Computed values

Cr₂TiW in Fm3̄m by PBEsol → computed energy gap 0.00 eV
Ga3AlP3Sb in Amm2 by rSCAN → computed energy gap 0.73 eV
YInP2O8 in I-4m2 by revM11 → computed energy gap 11.30 eV
In₃Ru₆Ta₂Zr in Cmmm by r2SCAN+SOC → computed energy gap 0.00 eV
clausthalite (PbSe) by LC-ωPBE → computed energy gap 4.28 eV; vs expt.: band gap = 0.26 eV (295 K, optical absorption edge)
Cl₅Fr₂OW in I4mm, (001) in-plane biaxial strain of +3% by HSE06 → computed energy gap 0.00 eV
In₂La₅N₂Y in I4/mmm by HSE06 → computed energy gap 0.00 eV
MoTi₂ in Cmcm by HSEsol+SOC → computed energy gap 0.00 eV